DFT results

According to r2SCAN meta-GGA, CsBrF2 (R-3m) (remark: without LO-TO splitting) has a maximum zone-center phonon frequency (no LO-TO splitting) of 451 cm-1.
At the PBEsol+D3(BJ) level, GaIn5P5As (P3m1) (remark: doubtful: the gap is so narrow that the bands may be crossed or inverted) shows a calculated Eg of 0.1 eV.
According to r2SCAN meta-GGA, In2B4As3Sb3 (P3m1) has a formation enthalpy of 0.2 eV/atom.
At the QSGW level, In2ScN3 (P-3m1) shows a calculated Eg of 2.4 eV.
According to PBEsol+DMFT, RuCaP (P4/nmm) has a largest screened d-shell local moment in the paramagnetic phase of 0.049 μB, a largest unscreened (instantaneous) d-shell local moment of 1.412 μB and a quasiparticle mass enhancement of 1.051.
At the PET-OMat-S (machine-learned potential) level, AlCuCl4 (I-4) shows a cell volume per atom of 27 Å^3/atom. Experimentally, AlCuCl4 (Pna21) has a volume of 25.06 Å³/atom (293 K, diffraction).
According to mBEEF, AlYF6 (Fm-3m) ((001) biaxial strain, ε = -3%) has a strain energy of 27.67 meV per atom and a mean in-plane stress σ∥ (positive = tensile) of -9.774 GPa.
At the HISS level, Pd4V3 (P6/mmm) shows a cell volume per atom of 14 Å^3/atom.
At the r2SCAN meta-GGA level, Pb2SrBr5Cl (Cm) shows a me* of 0.81 m_e.
According to DFT-LDA, AlIn2ScN4 (I-4) has a cell volume per atom of 13 Å^3/atom.
According to DFT (PBEsol), Cd3Mg2S5 (R-3m) has a calculated direct gap Eg,dir of 1.307 eV.
According to HSE06 hybrid DFT, Rh3La2Ge (R-3m) has a cell volume per atom of 19 Å^3/atom.